Computed values

With r²SCAN, we obtain for monoclinic Cu₂WO₄ [No. 15] a volume per atom of 12.6 Å3/atom. In experiments on Cu2WO4 (P1), the volume is 12.58 Å³/atom (diffraction).
Calculations on a (001) slab of monoclinic Na₂PdPtCuAg [No. 8] with RPBE (remark: relaxed again to a volume 8% larger than its try's) yield a RPBE ΔE_ads(*H) of -0.43 eV, a RPBE adsorption energy of OH of -0.18 eV and an E_ads(H) − E_ads(OH) (RPBE) of -0.25 eV.
With r²SCAN, we obtain for trigonal Ta₂B (ditantalum boride) [No. 164] a net magnetization of 0.00 Bohr magnetons per atom.
Calculations on triclinic Lu₄AuTa₁₁O₃₆ [No. 2] with r²SCAN yield a modulus of rigidity of 89 GPa and an E of 224 GPa.
With r2SCAN+rVV10, we obtain for orthorhombic Cs₂CuSbSe₄ [No. 70] a theoretical minimum direct band gap of 0.57 eV.
Calculations on Zn3MoO6 [P-421m] with r2SCAN+rVV10 yield a mass density of 5.57 g/cc, an E_compound − E_competing phases of 77 meV atom⁻¹ and a cohesive energy of 4.62 eV per atom.
With r²SCAN, we obtain for monoclinic GeO₂ (germanium oxide) [No. 10] a volume per atom of 9.7 Å3/atom. Measurements on GeO2 (P42/mnm) find a volume of 9.26 Å³/atom (diffraction).
Calculations on monoclinic ordered ScGa₀.₅Al₀.₅O₃ [No. 14] with r²SCAN yield a bulk modulus of 219 GPa.
Calculations on a (0001) slab of hexagonal MnFeSi [No. 189] with r²SCAN yield a surface energy of 1.97 J/m^2.
With r²SCAN, we obtain for cubic Pd₂ZnAl [No. 225] a modulus of rigidity of 43 GPa and an E of 118 GPa.
Calculations on SrNb2Se4 [Cmm2] with r2SCAN+rVV10 yield a modulus of rigidity of 38 GPa and an E of 96 GPa.
With r²SCAN, we obtain for trigonal Li₁₃Nb₁₆O₃₂ [No. 164] a modulus of rigidity of 75 GPa and an E of 187 GPa.
With r²SCAN, we obtain for tetragonal Ba₂HfTi₄O₇N₂ [No. 139] a bulk modulus of 175 GPa.
With GGA-PBEsol, we obtain for trigonal Hf₃GaB₃Sb₂ [No. 150] a mass density of 10.26 g/cc, an E_compound − E_competing phases of 162 meV atom⁻¹ and an electronic density of states at the Fermi level N(E_F) of 0.41 per eV per atom.
With r2SCAN+D4, we obtain for a (01-11) slab of trigonal SbSI (antimony sulfide iodide) [No. 164] a surface energy of 0.14 J/m^2.
Calculations on a (0001) slab of rhombohedral Y₂BiScO₆ [No. 148] with r²SCAN (remark: with the H2O split) yield a ΔE_ads of H₂O of -0.57 eV.
With r2SCAN+U, we obtain for triclinic BeCo₂₃O₂₄ [No. 1] a formation energy of -1.30 eV per atom.
With r²SCAN, we obtain for tetragonal Ba₂Sc₇Hf₂In₃C₃O₂ [No. 99] a bulk modulus of 60 GPa.
With r²SCAN, we obtain for langasite-type strontium gallogermanate a mass density of 5.08 g/cc, an E_compound − E_competing phases of -3 meV atom⁻¹ and a cohesive energy of 5.19 eV per atom.
Calculations on orthorhombic Y₄Ni₃Ge [No. 25] with r²SCAN yield a modulus of rigidity of 25 GPa and an E of 67 GPa.
Calculations on orthorhombic KTaMoO₆ [No. 62] with HSE yield a volume per atom of 16.5 Å3/atom.
With r²SCAN, we obtain for Ti3AlH [Pm-3m] a net magnetization of 0.00 Bohr magnetons per atom.
With r2SCANh, we obtain for triclinic Sr₁₆Bi₇PdPtSc₇O₄₈ [No. 2] a net magnetization of 0.00 Bohr magnetons per atom.
Calculations on Zn2SiO4-III [Pnma] with HSE06 with spin-orbit coupling where it matters, at 300 K yield a HSE06 electron DOS mass of 0.39 mₑ.
Calculations on the (10-10) surface of Nb3Te4 [P63/m] (slab: large) with BEEF-vdW, on RPBE's structures yield an energy of adsorption E_ad of hydrogen at the BEEF-vdW level of -0.86 eV, an energy of adsorption E_ad of nitrogen at the BEEF-vdW level of -1.71 eV and a hydrogen adsorption energy minus nitrogen adsorption energy with the BEEF-vdW functional of 0.85 eV.
With r²SCAN, we obtain for CeY3N4 [Pm-3m] a formation energy of -1.87 eV per atom.
Calculations on monoclinic Li₁₁Mg₂Ga₅Al₆O₂₄ [No. 12] with r2SCAN0 yield a formation energy of -2.68 eV per atom.
Calculations on cubic Ti₂RuOs [No. 225] with r²SCAN yield a net magnetization of 0.00 Bohr magnetons per atom.
With r2SCAN+rVV10, we obtain for a (10-1) slab of monoclinic ordered Sr₀.₅Ca₀.₅O₂ [No. 5] an E_vac − E_VBM (semilocal DFT) of 4.94 eV and a depth of the conduction band minimum below the vacuum level in semilocal DFT of 1.39 eV.
Calculations on a (112) slab of tetragonal Ta₂Si (ditantalum silicide) [No. 140] with r²SCAN yield an E_vac − E_F of 4.08 eV.
Calculations on monoclinic HfSnO₄ [No. 10] with HSE yield a theoretical minimum direct band gap of 3.30 eV and a bandgap calculated with spin–orbit coupling (SOC) of 3.30 eV.
Calculations on HfIn14Sb15 [I-4] with r2SCAN+rVV10 yield a formation energy of -0.16 eV per atom.